DFT results

BaBS$_3$ in P1
functional: r2SCAN+rVV10
elastic stiffness constant C$_{24}$: 1.2 GPa
elastic stiffness constant C$_{25}$: 0.7 GPa
elastic stiffness constant C$_{26}$: -8.1 GPa
elastic stiffness constant C$_{34}$: -0.4 GPa
elastic stiffness constant C$_{35}$: -5.5 GPa
elastic stiffness constant C$_{36}$: -1.0 GPa

D019 Ti$_3$Al
functional: r²SCAN
elastic stiffness constant C$_{11}$: 202 GPa
elastic stiffness constant C$_{12}$: 91.9 GPa
elastic stiffness constant C$_{13}$: 63.8 GPa
elastic stiffness constant C$_{33}$: 250 GPa
elastic stiffness constant C$_{44}$: 66.2 GPa
lab value: C11 183.2 GPa (single crystal, rectangular parallelepiped resonance), C12 87.8 GPa, C13 61.2 GPa, C33 218.7 GPa, C44 62.4 GPa

La6In2CO in Fm-3m
functional: r²SCAN
elastic stiffness constant C$_{11}$: 125 GPa
elastic stiffness constant C$_{12}$: 34.8 GPa
elastic stiffness constant C$_{44}$: 39.5 GPa

Ca$_4$In$_3$ in R-3
functional: r²SCAN
elastic stiffness constant C$_{15}$: 8.1 GPa

MgFe$_3$(PO$_4$)$_3$ in P1
functional: r2SCAN+U
elastic stiffness constant C$_{11}$: 97.0 GPa
elastic stiffness constant C$_{12}$: 13.8 GPa
elastic stiffness constant C$_{13}$: 14.1 GPa
elastic stiffness constant C$_{22}$: 60.3 GPa
elastic stiffness constant C$_{23}$: 17.3 GPa
elastic stiffness constant C$_{33}$: 36.7 GPa

Co$_3$(P$_2$O$_7$)$_2$ in P2$_1$/c
functional: r2SCAN+U
elastic stiffness constant C$_{46}$: -11.5 GPa

BaNi$_2$(AsO$_4$)$_2$ in R-3
functional: r2SCAN+U
elastic stiffness constant C$_{11}$: 189 GPa
elastic stiffness constant C$_{12}$: 71.4 GPa
elastic stiffness constant C$_{13}$: 40.6 GPa
elastic stiffness constant C$_{33}$: 59.9 GPa
elastic stiffness constant C$_{44}$: 45.1 GPa
elastic stiffness constant C$_{14}$: -6.8 GPa

Y$_2$Ga$_3$Si in Pmm2
functional: r²SCAN
elastic stiffness constant C$_{11}$: 129 GPa
elastic stiffness constant C$_{12}$: 39.5 GPa
elastic stiffness constant C$_{13}$: 39.6 GPa
elastic stiffness constant C$_{22}$: 201 GPa
elastic stiffness constant C$_{23}$: 63.3 GPa
elastic stiffness constant C$_{33}$: 207 GPa